## Zr2AlN (P63/mmc), (10-11) surface
r2SCAN meta-GGA results
work function: 3.9 eV

## CuLa3GeSe7(0001) surface (No. 173)
r2SCAN meta-GGA results
remark: may be polar
surface energy: 0.6 J/m2

## La4Sb3O4 (No. 38)
r2SCAN+rVV10 results
shear modulus: 37 GPa
Young's modulus: 95 GPa

## Ti3Rh5 (Pbam)
r2SCAN meta-GGA results
root-mean-square Fermi velocity: 3.19 10⁵ m/s
plasma frequency along a: 2.91 eV
plasma frequency along b: 3.26 eV
plasma frequency along c: 2.99 eV

## YAg16In15Se16S16 (C2)
HSEsol results
volume: 26 Å³/atom

## PdMo16W15 (No. 216)
r2SCAN meta-GGA results
net magnetic moment: 0.0 μB/atom

## Cu2MoSe4 (I-42m)
r2SCAN+D4 results
barrier to sliding: 5.59 meV/Å²
barrier to sliding, at the harder gap if there are two: 5.59 meV/Å²

## ZnCdTe2 (No. 122), V_Te (q = 0)
r2SCAN+rVV10 results
change of the net moment by a vacancy: 0.00 μB

## Cu3PSe4 (No. 31)
HSE06 hybrid DFT results
calculated band gap: 1.1 eV
experiment: band gap 1.4 eV (powder, 295 K, diffuse reflectance)

## ilmenite-type ZnGeO3
the study of doping limits (r2SCAN, against HSE06's band edges) results
n-type doping limit below the conduction-band bottom: 0.16 eV
p-type doping limit above the valence-band top: 1.80 eV

## Zr6N(0001) surface (No. 164)
r2SCAN meta-GGA results
remark: on the first side of (0001), next to Zr
energy of H2O's fragments side by side in r2SCAN: -3.95 eV

## Cu3PdLa3(001) surface (No. 63)
r2SCAN meta-GGA results
surface energy: 0.9 J/m2